Simulation summary

formula & space group & system & method & calculated direct gap Eg,dir [eV] & measured \\
\hline
monoclinic zinc metavanadate (ZnV₂O₆) & #5 & - & hybrid DFT (HSE06) & 4.198 & ZnV2O6 (C2/m): smallest direct gap 2.6 eV (powder, diffuse reflectance) \\
monoclinic KRbMg₃GeP₄ & #3 & +1.2% axial strain in the [001] direction & DFT (r2SCAN) & 1.624 & - \\